Calculated properties

- Y3Sc2GaN6 in P3m1: DFT-PBE hole effective mass (harmonic mean over directions) 0.557 m_e
- TiCu in P-6m2, -2.4% biaxial strain in the (0001) plane, other dimensions held: DFT (LDA) (remark: doubtful) strain energy Es 15.41 meV per atom, mean biaxial stress (tension positive) -8.341 GPa
- CuAu-type In0.5Ga0.5As, +3% axial strain in the [110] direction: DFT-PBE lowest zone-center optical phonon frequency (negative if imaginary) 59.32 cm^-1
- hexagonal TiB2, at a pressure of 4 GPa: DFT-PBEsol V/N 8.3 Å³ per atom; vs expt.: TiB2 (P6/mmm) at ambient pressure: volume = 8.55 Å³/atom (diffraction)
- LiCrS2 in C2/m: DFT (LDA) total magnetic moment per atom 0.00 μB/atom
- Cd3CoSe2S2 in #38, ↑↓↑↓ spin stacking of (001) planes: DFT-PBE a-axis length 4.176 Å, b-axis lattice constant 8.328 Å, unit-cell parameter c 11.81 Å, density ρ 4.997 g/cc, average distance from each atom to its closest neighbor 2.473 Å
- anti-rutile Ti2N, (001)-plane biaxial strain: -2.4%: DFT-PBE V/N 12.0 Å³ per atom; vs expt.: unstrained Ti2N (P42/mnm): volume = 12.37 Å³/atom (diffraction)
- W2CoB2 in #71, -0.5% axial strain in the [100] direction: DFT-PBE N(E) within ~0.2 eV of EF 0.476 states/eV per atom
- SnSiO4 in F-43m, on the lattice of TiSiO4: DFT-PBEsol (remark: without LO-TO splitting) highest phonon wavenumber at q = 0 (without LO–TO splitting) 1220 cm^-1
- PdAuSn8 in #21: DFT-PBEsol V/N 24.2 Å³ per atom
- anti-CdI2-type Ag2O: DFT-PBEsol density of states at the Fermi level 0.680 states/eV per atom, average vF 3.649 10⁵ m/s
- Hf2ZrMoO8 in #38: HSE06@PBE total magnetic moment per atom 0.17 μB/atom
- NbGe2Sb in #156: r2SCAN+rVV10 N(E) within ~0.4 eV of EF 0.472 states/eV per atom
- SnCSi2Te8 in P3m1: SevenNet-l3i5 (machine-learned potential) V/N 59.8 Å³ per atom
- Cs2LiInCl6 in #166, (0001)-plane biaxial strain: +0.8%: DFT-PBEsol hole effective mass (harmonic mean over directions) 1.616 m_e, strain energy Es 0.305 meV per atom, mean biaxial stress (tension positive) 0.307 GPa
- ordered In0.4Ga0.6Sb in #5: r2SCAN+SOC bulk modulus B 48 GPa